Computed values

compound & space group & system & theory & remark & computed minimum direct energy gap [eV] & lab value \\
\hline
MgPb$_3$S$_4$ & R-3m, No. 166 & - & HSE06 & - & 1.168 & - \\
AuO(110) surface & I4$_1$/a, No. 88 & 9.6 Å film & r2SCAN & doubtful: the gap is so narrow that the bands may be crossed or inverted & 0.161 & - \\
Al$_2$CS(110) surface & I-42d, No. 122 & 7.1 Å film & r2SCAN & - & 1.925 & - \\
RbKSe$_5$(010) surface & Cm, No. 8 & 16.8 Å film & HSE06 & - & 1.721 & - \\
RbNa$_4$I$_5$(100) surface & C2/m, No. 12 & 13.4 Å film & LDA & - & 3.148 & - \\
calcium orthosilicate(001) surface & C2/c, No. 15 & 8.9 Å film & HSE06 & - & 5.453 & - \\
MgHgI$_2$ & - & (11-20)-oriented film, about 8 Å thick (on the ordered crystal's own axes), with Cl for the outermost I & HSE06+D3(BJ) & - & 2.617 & - \\
RbNaO & P4/nmm, No. 129 & - & HLE17 & - & 3.329 & - \\
zinc telluride & P4$_2$/mnm, No. 136 & - & vdW-DF2 & - & 0.999 & ZnTe (F-43m): band gap = 2.39 eV (2 K) \\
Ba4AsBr5 & Immm & - & HSE06 & - & 2.300 & - \\
perite (PbBiO$_2$Cl) & - & - & WC & - & 2.140 & optical gap = 2.45 eV (at an unstated temperature, by diffuse reflectance, on a powder) \\
Ba$_2$AuCuAs$_2$(11-20) surface & P-6m2, No. 187 & 8.8 Å film & HSE06 & - & 1.026 & - \\